When Ca1 F2 (Fm-3m) (+2% biaxial strain parallel to (001)) is calculated with PBE, the volume is 14.4 Å³/atom. As measured, unstrained Ca1 F2 (Fm-3m) has a volume of 13.59 Å³/atom (298 K, diffraction).
We ran PBE on Cd1 Ce2 Pb1 Pt2 (Cm) (+4.5% biaxial strain parallel to (001)) and found that its volume is 26.2 Å³/atom.
When CaCu5-type YNi5 is calculated with PBEsol, the volume is 13.0 Å³/atom. In the lab, it shows a volume of 13.58 Å³/atom (diffraction).
We ran LAK on Ge1 O4 Si1 (P-42_1m) and found that its volume is 8.6 Å³/atom.